Crystal  Space group  Method  Calculated least direct gap [eV]  experimental value
tin dichloride  P-3m1, #164  r2SCAN+rVV10  2.72  SnCl2 (Pnma): band gap 3.9 eV
PbMgTeO6  P312  HSE06  1.62  -
BiCdO₂I  Cmcm, #63  HSE06  2.74  BiCdO2I (alloy, I4/mmm): band gap 2.52 eV (nanostructure, optical absorption edge)
K₂NbO₃(OH)  Fdd2, #43  HSE06  4.04  -